crystal; symmetry; case; measured; theory; result
NaFeO2; I-42d; double counting: following, kelvin: 600; -; PBEsol+DMFT at 600 K, paramagnetic; "charge gap of the paramagnetic DMFT solution 3.9 eV; largest long-lived local moment of the paramagnet along a single axis from dynamical mean-field theory 4.7 Bohr magnetons; maximum instantaneous local moment along a single axis (DMFT) 4.69 Bohr magnetons"
NiSe; P4/nmm, no. 129; double counting: fixed, kelvin: 600; -; PBEsol+DMFT at 600 K with a fixed double counting, paramagnetic; "charge gap of the paramagnetic DMFT solution 0.0 eV; DMFT mass enhancement 1.4; DMFT electronic specific heat coefficient per formula unit 7.9 mJ/(mol K²); largest long-lived local moment of the paramagnet along a single axis from dynamical mean-field theory 0.2 Bohr magnetons; maximum instantaneous local moment along a single axis (DMFT) 1.08 Bohr magnetons"
NiO; Fm-3m, no. 225; u: 7.0, double counting: fixed, kelvin: 1200; NiO (NaCl type, Fm-3m): band gap = 4.0 eV; PBEsol+DMFT at 1200 K with U = 7 eV, no U on the anions and a fixed double counting, paramagnetic; "charge gap of the paramagnetic DMFT solution 0.8 eV; largest long-lived local moment of the paramagnet along a single axis from dynamical mean-field theory 1.6 Bohr magnetons; maximum instantaneous local moment along a single axis (DMFT) 1.67 Bohr magnetons"
NaTiSe2; R-3m, no. 166; double counting: fixed, kelvin: 600; -; PBEsol+DMFT at 600 K with a fixed double counting, paramagnetic; "charge gap of the paramagnetic DMFT solution 0.0 eV; DMFT mass enhancement 1.7; DMFT electronic specific heat coefficient per formula unit 18.8 mJ/(mol K²); largest long-lived local moment of the paramagnet along a single axis from dynamical mean-field theory 0.6 Bohr magnetons; maximum instantaneous local moment along a single axis (DMFT) 1.58 Bohr magnetons"
TiCrAs; P4/nmm, no. 129; double counting: fixed, kelvin: 600; -; PBEsol+DMFT at 600 K with a fixed double counting, paramagnetic; "charge gap of the paramagnetic DMFT solution 0.0 eV; DMFT mass enhancement 2.2; DMFT electronic specific heat coefficient per formula unit 30.3 mJ/(mol K²); largest long-lived local moment of the paramagnet along a single axis from dynamical mean-field theory 1.3 Bohr magnetons; maximum instantaneous local moment along a single axis (DMFT) 2.41 Bohr magnetons"
Co5Pd; P4/nmm, no. 129; -; -; PBEsol+DMFT at 600 K with a fixed double counting, paramagnetic; "charge gap of the paramagnetic DMFT solution 0.0 eV; DMFT mass enhancement 3.7; DMFT electronic specific heat coefficient per formula unit 240.7 mJ/(mol K²); maximum instantaneous local moment along a single axis (DMFT) 1.84 Bohr magnetons; largest long-lived local moment of the paramagnet along a single axis from dynamical mean-field theory 1.5 Bohr magnetons"
O3-NaCrO2; R-3m, no. 166; double counting: following, kelvin: 600; -; PBEsol+DMFT at 600 K, paramagnetic; "charge gap of the paramagnetic DMFT solution 3.0 eV; largest long-lived local moment of the paramagnet along a single axis from dynamical mean-field theory 2.9 Bohr magnetons; maximum instantaneous local moment along a single axis (DMFT) 3.06 Bohr magnetons"
NbCoPt2; I4/mmm, no. 139; double counting: fixed, kelvin: 600; -; PBEsol+DMFT at 600 K with a fixed double counting, paramagnetic; "charge gap of the paramagnetic DMFT solution 0.0 eV; DMFT mass enhancement 2.0; DMFT electronic specific heat coefficient per formula unit 20.6 mJ/(mol K²); largest long-lived local moment of the paramagnet along a single axis from dynamical mean-field theory 0.8 Bohr magnetons; maximum instantaneous local moment along a single axis (DMFT) 1.71 Bohr magnetons"
Na3NiO3; Cmc21; double counting: following, kelvin: 600; -; PBEsol+DMFT at 600 K, paramagnetic; "charge gap of the paramagnetic DMFT solution 2.7 eV; largest long-lived local moment of the paramagnet along a single axis from dynamical mean-field theory 2.6 Bohr magnetons; maximum instantaneous local moment along a single axis (DMFT) 2.67 Bohr magnetons"
ScCrF5; C2/c, no. 15; double counting: following, kelvin: 600; -; PBEsol+DMFT at 600 K, paramagnetic; "charge gap of the paramagnetic DMFT solution 3.7 eV; largest long-lived local moment of the paramagnet along a single axis from dynamical mean-field theory 3.9 Bohr magnetons; maximum instantaneous local moment along a single axis (DMFT) 3.95 Bohr magnetons"
Mn2RuBr7; C2/m, no. 12; double counting: following, kelvin: 600; -; PBEsol+DMFT at 600 K, paramagnetic; "charge gap of the paramagnetic DMFT solution 0.6 eV; largest long-lived local moment of the paramagnet along a single axis from dynamical mean-field theory 4.8 Bohr magnetons; maximum instantaneous local moment along a single axis (DMFT) 4.86 Bohr magnetons"
ScNi4Pb; F-43m, no. 216; double counting: fixed, kelvin: 600; -; PBEsol+DMFT at 600 K with a fixed double counting, paramagnetic; "charge gap of the paramagnetic DMFT solution 0.0 eV; DMFT mass enhancement 1.4; DMFT electronic specific heat coefficient per formula unit 17.1 mJ/(mol K²); largest long-lived local moment of the paramagnet along a single axis from dynamical mean-field theory 0.1 Bohr magnetons; maximum instantaneous local moment along a single axis (DMFT) 1.01 Bohr magnetons"
Mo3Be8Al; R3m, no. 160; -; -; PBEsol+DMFT at 600 K with a fixed double counting, paramagnetic; "charge gap of the paramagnetic DMFT solution 0.0 eV; DMFT mass enhancement 1.1; DMFT electronic specific heat coefficient per formula unit 15.4 mJ/(mol K²); maximum instantaneous local moment along a single axis (DMFT) 1.72 Bohr magnetons; largest long-lived local moment of the paramagnet along a single axis from dynamical mean-field theory 0.2 Bohr magnetons"
ThMn2Ge2; I4/mmm, no. 139; double counting: fixed, kelvin: 600; -; PBEsol+DMFT at 600 K with a fixed double counting, paramagnetic; "charge gap of the paramagnetic DMFT solution 0.0 eV; largest long-lived local moment of the paramagnet along a single axis from dynamical mean-field theory 3.1 Bohr magnetons; maximum instantaneous local moment along a single axis (DMFT) 3.34 Bohr magnetons"
LuCo5Pd4; I4/mmm, no. 139; double counting: fixed, kelvin: 600; -; PBEsol+DMFT at 600 K with a fixed double counting, paramagnetic; charge gap of the paramagnetic DMFT solution 0.0 eV
MnGe; P6_3/mmc, no. 194; double counting: fixed, kelvin: 600; MnGe (P213): band gap = 0 eV (a metal, no gap); PBEsol+DMFT at 600 K with a fixed double counting, paramagnetic; "charge gap of the paramagnetic DMFT solution 0.0 eV; largest long-lived local moment of the paramagnet along a single axis from dynamical mean-field theory 2.9 Bohr magnetons; maximum instantaneous local moment along a single axis (DMFT) 3.16 Bohr magnetons"